Calculated properties

At the r2SCAN level, the (1-12) surface of SrLa3Cr2Ru2O12 in P1 shows a surface energy per unit area of 1.46 J/m2.
According to r2SCAN, ReBaO4 in Cmcm has a mass per unit volume of 7.31 g/cm³, an energy above the lowest-energy combination of other phases of 49 meV/atom, an E_coh of 5.81 eV atom⁻¹ and a DOS at EF of 0.29 per eV per atom.
According to HSE06, Si3B4O12 in I-43d has a theoretical minimum vertical gap between the valence and conduction bands of 8.07 eV.
According to r2SCAN, Ta2Te3O14 in P2_1/c has a mass per unit volume of 7.23 g/cm³, an energy above the lowest-energy combination of other phases of 3 meV/atom and an E_coh of 5.01 eV atom⁻¹.
According to r2SCAN, Pt2Ho3 in C2/m has a G of 30 GPa and an elastic modulus of 80 GPa.
According to HSE06, Tc3GeAs6 in R-3m has a theoretical minimum vertical gap between the valence and conduction bands of 1.13 eV.
According to r2SCAN, Rb6K12Tm5IrV12O48 in P-31m (remark: 4f moments left out) has a net spin moment of 0.00 μB per atom.
At the r2SCAN level, Ti7N6 in R-3 shows a formation energy per atom of -1.86 eV atom⁻¹.
According to r²SCAN+rVV10, AlBe2CuTe4 in I-4 has a theoretical energy gap of 1.87 eV.
According to r2SCAN, TiSc4Pb2O12 in P-1 has a mass per unit volume of 6.18 g/cm³ and an energy above the lowest-energy combination of other phases of 19 meV/atom.
Experiment gives Li3Pr2B3O9 (P21/c) a volume of 10.34 Å³/atom (diffraction). At the r2SCAN level, Li3Pr2B3O9 in P2_1/c shows a volume of 10.5 Å³ per atom.
At the r²SCAN+rVV10 level, HfBaSb2 in R-3m shows a net spin moment of 0.00 μB per atom.
According to PBEsol, LiSr2S2O9H in P3_1 has a volume of 12.7 Å³ per atom.
According to HSE06, Sn3HfMg2I14 in P1 has a formation energy per atom of -0.85 eV atom⁻¹.
According to r²SCAN+U, mcbirneyite (V2Cu3O8) has a G of 34 GPa and an elastic modulus of 90 GPa.
At the r2SCAN level, Al3CdLiSi3O12 in P-3 shows a G of 39 GPa and an elastic modulus of 103 GPa.
At the r2SCAN level, a L12 Pt3Er(110) slab shows an E_vac − EF of 4.36 eV.
At the HSE06 level, NaSbS2 in R-3 shows a formation energy per atom of -0.72 eV atom⁻¹.
At the r2SCAN level, a Zn3Cu2Ni2Ge(110) slab in P4/mmm (remark: on (110), nearest to Ni) shows a r2SCAN activation energy for H2 dissociation from the gas phase of 0.13 eV.
According to G0W0@r²SCAN, with the vacuum from r²SCAN, an Ir2K3H9(01-12) slab in R-3c has a G0W0 ionization potential of the most stable surface of 5.54 eV and an E_vac − E_CBM (G_0W_0) of 0.78 eV.
At the r2SCAN level, ScTi2O in P4/nmm shows a formation energy per atom of -1.56 eV atom⁻¹.
At the r2SCAN level, V2SnCS2 in P-3m1 shows an incompressibility of 110 GPa.
According to HSE06+D3, PtSnGe2As4 in I-42m has a volume of 23.5 Å³ per atom.
At the r²SCAN+rVV10 level, AlAsI4Br2 in P-1 shows a formation energy per atom of -0.62 eV atom⁻¹.